formula  symmetry  case  method  remark  result  measured
W7Cu  C2/m  on the lattice of W7Ag  r²SCAN+SOC  -  computed band gap 0.00 eV  -
InAlSb2  P3m1  -2.25% biaxial strain in the (0001) plane  evGW0@r²SCAN  -  computed band gap 1.14 eV  -
MnTe  Cmc21  -  DFT (PBEsol)  -  distance from tellurium to the furthest atom in its first coordination sphere 2.665 Å  -
Hg2Zn3S2Te3  R3m  +3% shear strain between [1-100] and [11-20]  r2SCAN meta-GGA  -  mean distance to the closest neighbouring atom 2.520 Å; distance from sulfur to the closest atom in its first coordination shell 2.313 Å; distance from sulfur to the furthest atom in its first coordination sphere 2.602 Å  -
Cd4BeTe5  R3m  +2% uniaxial strain along [0001], other dimensions held  AM05  -  computed minimum direct band gap 0.734 eV  -
LiScNiSi  F$\bar{4}$3m  +1.2% biaxial strain in the (001) plane  PET-OMat-S (machine-learned potential)  without LO-TO splitting  highest-frequency Γ mode without LO–TO splitting 444 cm⁻¹  -
BaY$_2$O$_4$  Cmcm  -  HSE06 hybrid DFT  -  theoretical density 5.725 g/cm^3; mean distance to the closest neighbouring atom 2.307 Å; lattice parameter a 3.422 Å; cell length b 11.29 Å; c-axis lattice parameter 11.38 Å; mean bond length between the Y site and its 6 nearest neighbours 2.311 Å  -
Ca$_2$Rh$_3$As  R$\bar{3}$m  +1% biaxial strain in the (0001) plane  HSE06 hybrid DFT  -  density of electronic states g(E) within roughly 0.2 eV on either side of the Fermi level 0.394 states/eV per atom; strain energy 2.363 meV per atom; mean in-plane normal stress in the tension-positive convention 1.994 GPa  -
ceria (CeO2)  Fm-3m  +1.5% shear strain between [001] and [110]  PBEsol+D4  -  lowest q = 0 optical phonon frequency ν$_{opt}$ (minus sign if imaginary) 280.3 cm⁻¹; average high-frequency dielectric constant 7.723; isotropically averaged refractive index n(λ → ∞) 2.779  unstrained CeO2 (Fm-3m): electronic permittivity = 5.31 (single crystal, transmissivity and reflectivity), refractive index = 2.42 (at 589 nm)
cubic CdS  F$\bar{4}$3m  +1.6% uniaxial strain along [111]  DFT-LDA  -  volume per atom 24.2 Å³ per atom  unstrained CdS (F-43m): volume = 24.81 Å³/atom (diffraction)
Mg$_2$Zn$_3$O$_5$  I4/mmm  +3% biaxial strain in the (001) plane, other dimensions held  DFT (PBEsol)  -  computed minimum direct band gap 2.248 eV  Zn0.6Mg0.4O (alloy, wurtzite, P63mc): optical gap = 4.35 eV (film, 298 K, approximate, excitonic absorption edge, barrier layers, optical transmittance)
GaAlB$_2$P$_4$  Cm  -  PET-MAD-S 1.6 (machine-learned potential)  -  G$_{Hill}$ 83.44 GPa; aggregate Young's modulus Y (VRH) 199.5 GPa; Poisson's ratio ν$_H$ in the Hill approximation 0.196; Vickers hardness H$_V$ from an empirical formula 12.60 GPa; longitudinal sound speed in the polycrystalline material 8.265 km s⁻¹; polycrystalline transverse sound velocity 5.084 km s⁻¹  -
RbZn$_2$BO$_3$Cl$_2$  R32  -  DFT (PBEsol)  -  θ$_D$ from the mean sound velocity 261.9 K  -
PbGe$_2$Si$_5$  I$\bar{4}$2m  -  r2SCAN meta-GGA  -  volume per atom 22.8 Å³ per atom  -
Ti$_2$RhC  P6$_3$/mmc  -  DFT-LDA  -  volume per atom 12.1 Å³ per atom  -
Rb$_2$IBrF$_2$  Cmcm  -  DFT (PBEsol)  -  m$_h$* (harmonic average over directions) 1.598 m0; G$_{Hill}$ 6.93 GPa; aggregate Young's modulus Y (VRH) 18.63 GPa; maximum zone-centre vibrational frequency of the computational cell 277.9 cm⁻¹; enthalpy of mixing ΔH$_{mix}$ from the I4/mmm end members RbBrF and RbIF -11.80 meV per atom; Poisson's ratio ν$_H$ in the Hill approximation 0.344  -
GaAl2BP4  Amm2  -  WC  doubtful: it includes the strain energy of another functional's geometry  E$_f$ -0.32 eV per atom  -
NaAgF$_6$  R$\bar{3}$  -  DFT (PBEsol)  -  computed minimum direct band gap 1.691 eV  -
Cs$_5$AgO$_2$Te  P4/mmm  -  GAM  -  G$_{Hill}$ 5.96 GPa; aggregate Young's modulus Y (VRH) 15.84 GPa; C$_{11}$ 26.04 GPa; C$_{12}$ 7.85 GPa; C$_{13}$ 11.78 GPa  -
antiperovskite Ti$_3$AlC  -  -  HSE06 hybrid DFT  doubtful: it includes the strain energy of another functional's geometry  E$_f$ -0.69 eV per atom  -
KBaSb  P4/nmm  -  AM05  -  volume per atom 47.9 Å³ per atom  -
Sn$_4$GeTe$_5$  R$\bar{3}$m  -  DFT-LDA  -  volume per atom 29.4 Å³ per atom  -
Hf$_3$SnSe$_8$  P$\bar{3}$m1  -  DFT-LDA  -  volume per atom 23.9 Å³ per atom  -
HfIn3N4  Pm-3m  -  r2SCAN meta-GGA  -  volume per atom 12.8 Å³ per atom  -